formula; symmetry; system; functional; remark; top zone-centre optical mode [1/cm]; measured
TiPtAl2; P4/mmm, tetragonal; -; PET-OMat-S (machine-learned potential); without LO-TO splitting; 305; -
ScBiSb2Te6; R3m, rhombohedral; -; r2SCAN+rVV10; without LO-TO splitting; 233; -
Cs2ThAu2Te4; C2/m, monoclinic; -; PET-MAD-S 1.6 (machine-learned potential); without LO-TO splitting; 155; -
InTiPt6; P4/mmm, tetragonal; -; DFT (PBEsol); without LO-TO splitting; 241; -
alpha′-Ag3In; -; shear strain of +1.8% between the [110] and [001] directions; DFT (PBEsol); without LO-TO splitting; 159; -
HgMgSe2; Pmc21, orthorhombic; (001)-plane biaxial strain: +1.2%; DFT (r2SCAN); without LO-TO splitting; 275; -
SrNi2Si2N; I4/mmm, tetragonal; +2% [100] uniaxial strain; hybrid DFT (HSE06); without LO-TO splitting; 951; -
Sc3In2Al2N7; R-3m, rhombohedral; (0001)-plane biaxial strain: -2%; PET-OMat-S (machine-learned potential); without LO-TO splitting; 681; -
Ta2Sn; I4/mmm, tetragonal; -; DFT (PBEsol); without LO-TO splitting; 197; -
SiP; R-3m; at 3 GPa; optPBE-vdW; without LO-TO splitting; 554; SiP (Cmc21) at ambient pressure: highest zone-centre phonon 554 cm⁻¹ (polarised Raman)
SrGe4O9; C2, monoclinic; -; DFT (r2SCAN); without LO-TO splitting; 898; -
Ca2ScO3Cl; P4/nmm; on the lattice of Sr2ScO3Cl; DFT (r2SCAN); without LO-TO splitting; 698; -
PbGe3Si2N8; R3m, rhombohedral; -; DFT (PBEsol); without LO-TO splitting; 924; -
KAuS; Cmcm; -; DFT (r2SCAN); without LO-TO splitting; 326; -
Zn3S2Se; P63mc, hexagonal; -; DFT (r2SCAN); without LO-TO splitting; 338; -
OsPt5; Cmmm, orthorhombic; -; PET-OMat-S (machine-learned potential); without LO-TO splitting; 179; -